Computed values

Crystal & Space group & experiment & Theory & Remark & Calculated bandgap [eV] \\
\hline
HgSc2Se4 & Fd-3m, cubic & - & hybrid DFT (HSE06) & - & 0.54 \\
Ba2LuO3Br & P4/nmm, tetragonal & - & an optimally tuned hybrid with spin-orbit coupling & - & 5.57 \\
Al3PS3 & Cc & - & r2SCAN+rVV10 & - & 2.44 \\
Cd3Tl2Sb3 & C2/m, monoclinic & - & hybrid DFT (HSE06) & - & 0.39 \\
CuGaI4 & I-42m, tetragonal & - & hybrid DFT (HSE06) & - & 2.64 \\
CoAlSi & F-43m & - & r2SCAN+rVV10 & - & 0.00 \\
Li6AsF3 & P4/nmm, tetragonal & - & hybrid DFT (HSE06) & - & 1.14 \\
CsAuF4 & P4/mbm & - & hybrid DFT (HSE06) & - & 4.80 \\
BaTiS3 & P63/mmc & BaTiS3 (hexagonal room-temperature phase, P63cm): band gap = 0.3 eV (300 K, scanning tunnelling spectroscopy) & HSE06 with spin-orbit coupling & - & 0.37 \\
Cs2BaGe4 & P3m1, trigonal & - & DFT (r2SCAN) & - & 0.70 \\
Fr4TlIBr4 & Cmcm, orthorhombic & - & hybrid DFT (HSE06) & - & 3.22 \\
TlSbSe2 & P21/m, monoclinic & TlSbSe2 (monoclinic, P21): band gap = 0.82 eV (single crystal) & hybrid DFT (HSE06) & - & 0.98 \\
trititanium pentoxide (Ti3O5) & C2/m, monoclinic & - & DFT (r2SCAN) & - & 0.00 \\
Eu4Se3F4 & Amm2, orthorhombic & - & DFT (r2SCAN) & - & 0.00 \\
Dy2O2BrCl & P4/nmm, tetragonal & - & DFT (PBE) & 4f levels left out & 4.58 \\
tungsten carbide (WC) & P63/mmc, hexagonal & WC (P-6m2): band gap = 0 eV (a metal, no gap) & DFT (r2SCAN) & - & 0.00 \\
Sr2MnTiO6 & P4/mmm, tetragonal & - & r2SCAN+U & - & 1.25 \\
Na2CuAs & P63/mmc & - & hybrid DFT (HSE06) & - & 0.13 \\
C4H2S4 & P1, triclinic & - & HSE06+D3 & - & 1.52 \\
Rb2LuCl5 & Fddd, orthorhombic & - & DFT (PBE) & - & 4.93 \\
PrBi2O4I & P4/mmm, tetragonal & - & hybrid DFT (HSE06) & 4f levels left out & 2.09 \\
Fe2O2(OH)Cl & Pmn21, orthorhombic & - & r2SCAN+U+rVV10 & - & 1.95 \\
BeBrF & P212121, orthorhombic & - & hybrid DFT (HSE06) & - & 6.74 \\
CsTl4Cl5 & P4/mmm & - & hybrid DFT (HSE06) & - & 3.13 \\
ScUO4 & P2/c & - & DFT (r2SCAN) & - & 1.28 \\
Na3LaI6 & C2 & - & hybrid DFT (HSE06) & - & 4.27 \\
CaLa4MgAg4 & P4/m, tetragonal & - & DFT (r2SCAN) & - & 0.00 \\
K3AlZrBr10 & R3m, rhombohedral & - & hybrid DFT (HSE06) & - & 4.14 \\
TlBa2O3Br & P-6m2, hexagonal & - & hybrid DFT (HSE06) & - & 2.63 \\
SnBr2 & Pnma & band gap = 3.5 eV (single crystal, 300 K, optical absorption) & hybrid DFT (HSE06) & - & 3.21 \\
IrCuB & Fdd2, orthorhombic & - & DFT (r2SCAN) & - & 0.00 \\
RbTlO2 & R-3m, rhombohedral & - & hybrid DFT (HSE06) & - & 2.08 \\